Computed values

Crystal & Space group & System & Theory & Remark & Result & experiment \\
\hline
Ir2GaPb & P-6m2 & (11-20) surface, 7.9 Å film & PBE & - & average nearest-neighbor distance 2.554 Å; film thickness (nucleus to nucleus) 6.146 Å; min. internuclear distance 2.485 Å & - \\
monoclinic ZnMnCl4 & C2/m, #12 & - & rVV10 & - & min. optical phonon freq. at Γ (imag. as negative) 63.94 cm-1 & - \\
(100) orthorhombic NiTiGeSi surface & Pmn2_1, #31 & 3.9 Å thin film & BLYP & doubtful: it includes the strain energy of another functional's geometry & surface formation energy 0.70 J m-2 & - \\
RuIr & R-3m & (11-20) surface, 8.1 Å film & LDA & doubtful: it includes the strain energy of another functional's geometry & surface formation energy 3.83 J m-2 & - \\
(100) orthorhombic InMn2B2 surface & Cmmm, #65 & 7.2 Å thin film & rev-vdW-DF2 & doubtful & electronic DOS in a window of about ±0.2 eV centered on the Fermi energy 1.270 states/eV per atom & - \\
γ-CsPbI3 & Pnma & (010) surface, 9.8 Å film & HSEsol & - & calculated direct band gap 3.498 eV & - \\
cubic Sc3ThAs4 & Pm-3m, #221 & substitutional strontium impurity at the thorium site, 1 in every 4 substituted & PBEsol & - & energy of substitution 0.92 eV & - \\
SrCuSb & P63/mmc & Sn substituting for Sb, 1 in 8 & revPBE+D3(BJ) & - & electronic DOS in a window of about ±0.4 eV centered on the Fermi energy 0.150 states/eV per atom & - \\
FeCo2 & - & (001) film, about 8 Å thick ({0001} on the underlying hexagonal axes), with Ru for the outermost Fe & r²SCAN & - & calculated E_gap 0.00 eV & - \\
cubic Co2BeSi & Fm-3m, #225 & neutral cobalt-on-beryllium antisite, supercell of 32 atoms & PBE & - & electronic DOS in a window of about ±0.4 eV centered on the Fermi energy 0.585 states/eV per atom; spin polarization near the Fermi level -11.41 %; net spin magnetisation per cell 2.024 Bohr magnetons; maximum atom-resolved spin moment 0.997 Bohr magnetons & - \\
(001) magnesia surface & - & 8.5 Å thin film & HSE06@PBE & - & electron affinity 1.47 eV & MgO (Fm-3m): electron affinity = 1 eV \\
aluminum arsenide & - & - & GFN1-xTB (tight binding) & - & V/N 21.7 A^3/atom & volume = 22.67 Å³/atom (diffraction) \\
(010) orthorhombic Mo2W2Nb surface & Fmm2, #42 & 9.0 Å thin film & PBEsol & - & average nearest-neighbor distance 2.680 Å; film thickness (nucleus to nucleus) 6.812 Å; min. internuclear distance 2.648 Å & - \\
matlockite-type SrFCl & P4/nmm & (100) surface, 6.2 Å film & PBE & - & calculated direct band gap 5.197 eV & - \\
(100) monoclinic Sc4YN5 surface & C2/m, #12 & 18.8 Å thin film & PET-OMat-S (machine-learned potential) & - & surface formation energy 2.68 J m-2 & - \\
CdHgS2 & - & (11-20) film, about 8 Å thick ({110} on the underlying cubic axes) & PBE & - & a 7.292 Å; b 7.305 Å; average nearest-neighbor distance 2.508 Å; height difference Δz between the highest and lowest atoms 6.796 Å & - \\
PtSnNbSe5S & - & two-dimensional (2D) nanosheet & SCAN & doubtful & work function Φ 4.64 eV & - \\
orthorhombic Sn6W2Mo & C222, #21 & - & r²SCAN & - & V/N 19.4 A^3/atom & - \\
(110) MgAgAs-type NiLuSb surface & - & 10.9 Å thin film & optB88-vdW & - & work function Φ 3.84 eV & - \\
(100) α-rubidium tetrafluoroaluminate surface & P4/mbm, #127 & 7.8 Å thin film & PET-MAD-S 1.6 (machine-learned potential) & - & surface formation energy 0.53 J m-2 & - \\
(11-20) trigonal PtSeTe surface & P3m1, #156 & 7.8 Å thin film & r²SCAN & - & electronic DOS in a window of about ±0.2 eV centered on the Fermi energy 0.613 states/eV per atom & - \\
(110) zinc-blende boron arsenide surface & - & 16.9 Å thin film & PBE0@PBE & - & ionisation energy 5.76 eV & - \\
monoclinic RhTiCl6 & C2, #5 & two-dimensional (2D) nanosheet, 2-layer & LDA & - & net spin moment 0.12 μB/atom & - \\
tetragonal Al5TaTi2 & P4/mmm, #123 & - & PBEsol & - & a 3.908 Å; lattice parameter c 8.254 Å & - \\
trigonal SnSi2 & P-3m1, #164 & substitutional phosphorus impurity at the silicon site (next to 1 Si and 3 Sn), 1 in every 16 substituted & LDA & doubtful & energy of substitution -0.05 eV & - \\
hexagonal ordered Hf0.5Zr0.5N & P-6m2, #187 & - & PBEsol & - & a 3.143 Å; lattice parameter c 5.414 Å; density 10.67 g/cm^3; average nearest-neighbor distance 2.258 Å; min. internuclear distance 2.253 Å & - \\
(11-20) rhombohedral AuPd surface & R-3m, #166 & 9.8 Å thin film & LDA & - & average nearest-neighbor distance 2.717 Å; film thickness (nucleus to nucleus) 8.326 Å; min. internuclear distance 2.671 Å & - \\
(110) orthorhombic TiSiGe surface & F222, #22 & 6.4 Å thin film & PBE & - & work function Φ 4.58 eV & - \\
orthorhombic BTO & Amm2, #38 & neutral oxygen self-interstitial, (001) biaxial strain ε = +2.4%, 30-atom cell, relative to the pure elements & MACE-MPA-0 (machine-learned potential) & - & ΔEf 2.08 eV & - \\
(001) MnP-type platinum silicide surface & - & 8.9 Å thin film & PBEsol & - & work function Φ 4.85 eV & PtSi (Pnma): work function = 5.4 eV (300 K) \\
TiWCS & P-6m2 & Ta substituting for W, 1 in 8 & PBE & doubtful: it includes the strain energy of another functional's geometry & energy of substitution -1.63 eV & - \\
SnTiSe4 & - & substitutional bismuth impurity at the selenium site (next to 1 Sn and 2 Ti) in a sheet, 6.25% Bi substitution & PBE & - & electronic DOS in a window of about ±0.4 eV centered on the Fermi energy 0.321 states/eV per atom & - \\